* chalcopyrite ZnSnP2, -1% biaxial strain in the (001) plane: PBEsol median energy of the optical transitions 3.786 eV, energy relative to the unstrained cell 1.621 meV/atom, mean in-plane stress, positive in tension -1.125 GPa
* YCuF6 (R-3m): r²SCAN0 largest spin moment on one atom 1.278 μB
* α-MoO3 (Pnma): r²SCAN+rVV10 computed smallest direct gap 2.967 eV; vs lab value: MoO3 (orthorhombic alpha-MoO3, Pnma): smallest direct gap 3.2 eV (nanostructure, diffuse reflectance spectroscopy)
* cubic perovskite SrSnO3, +1.5% biaxial strain in the (111) plane: PBEsol volume 13.6 Å³/atom; vs lab value: unstrained SrSnO3 (Pnma): volume 13.13 Å³/atom (diffraction)
* MgTe (P4_2/mnm), +0.5% uniaxial strain along [100]: HSE06 computed smallest direct gap 3.283 eV, median energy of the optical transitions 6.048 eV, energy relative to the unstrained cell 0.014 meV/atom, uniaxial stress, positive in tension 0.032 GPa; vs lab value: unstrained MgTe (F-43m): band gap 3.6 eV
* Sc2SbSe (R-3m), -1.2% biaxial strain in the (11-20) plane: HSE06 volume 22.3 Å³/atom
* geikielite (MgTiO3), -1.5% uniaxial strain along [0001]: rigid-ion Morse (force field) volume 10.5 Å³/atom; vs lab value: unstrained MgTiO3 (R-3): volume 10.25 Å³/atom (diffraction)
* FeRhPdMn (I-4m2): PET-OMat-S (machine-learned potential) (remark: doubtful: it relaxed to a cell whose proportions differ from the given one's by over 8%) lowest optical phonon at the zone centre (negative if imaginary) 113.6 cm⁻¹